Calculated properties

compound & symmetry & case & functional & remark & result & experiment \\
\hline
CsCl-type ruthenium aluminide & - & -1.2% (001) biaxial strain & DFT (r2SCAN) & without LO-TO splitting & highest Γ-point phonon frequency 336 cm^-1 & - \\
tetragonal bismuth oxyselenide & I4/mmm, No. 139 & - & DFT-PBEsol & - & volume 18.2 Å³ per atom & volume = 18.49 Å³/atom (diffraction) \\
rhombohedral Al2Ga2ScN5 & R3m, No. 160 & at p = 2.5 GPa & DFT (LDA) & - & computed VBM–CBM gap 2.76 eV & - \\
MnFe3 & P4/mmm & +3% biaxial strain in the (100) plane, other dimensions held & optB88-vdW & - & net magnetization 1.84 Bohr magnetons per atom & - \\